Calculated properties

orthorhombic Ga₄S₄TeSe (space group Imm2, #44) / PET-OMAD-S (machine-learned potential) (remark: without LO-TO splitting) / top zone-centre optical mode 376 cm^-1
Ti3In (space group I4/mmm), +1% uniaxial strain along [001] / MACE-MPA-0 (machine-learned potential) (remark: without LO-TO splitting) / top zone-centre optical mode 195 cm^-1
tetragonal AgInAt₄ (space group I-4, #82), -0.8% (001) biaxial strain / PBEsol (remark: without LO-TO splitting) / top zone-centre optical mode 150 cm^-1
Sr2CAs2ClBr (space group Cm) / PBEsol (remark: without LO-TO splitting) / top zone-centre optical mode 1095 cm^-1
orthorhombic AgSbS₂ (space group Pnma, #62) / r2SCAN (remark: without LO-TO splitting) / top zone-centre optical mode 335 cm^-1
cubic MoNiAl₂ (space group Fm-3m, #225), +1% (001) biaxial strain / HSE03 (remark: without LO-TO splitting) / top zone-centre optical mode 327 cm^-1
rhombohedral P (space group R-3m, #166), 4 GPa / LDA (remark: without LO-TO splitting) / top zone-centre optical mode 555 cm^-1 [lab value: P (orthorhombic A17 black phosphorus, Cmce) at ambient pressure: highest zone-centre phonon 467 cm⁻¹ (Raman)]
tetragonal Ba₂AuInO₄ (space group P4/mmm, #123) / PBEsol (remark: without LO-TO splitting) / top zone-centre optical mode 671 cm^-1
orthorhombic MgZn₂Te₃ (space group Cmc2₁, #36) / PBEsol (remark: without LO-TO splitting) / top zone-centre optical mode 247 cm^-1
NiAs-type SnCu, biaxially strained by +2% in the (0001) plane, cell otherwise fixed / r2SCAN (remark: without LO-TO splitting) / top zone-centre optical mode 222 cm^-1
tetragonal Cs₂YbCl₄ (space group I4/mmm, #139) / LDA (remark: without LO-TO splitting) / top zone-centre optical mode 281 cm^-1
monoclinic LiSO₃F (space group C2/m, #12), +0.75% (001) biaxial strain / rVV10 (remark: without LO-TO splitting) / top zone-centre optical mode 1262 cm^-1